NiH6C4O6 (P21/c): theory against experiment

Volume: calculated: r²SCAN+U+rVV10 8.57 Å³/atom; r²SCAN+rVV10 8.5 Å³/atom | measured: 9.56 Å³/atom (298 K, diffraction)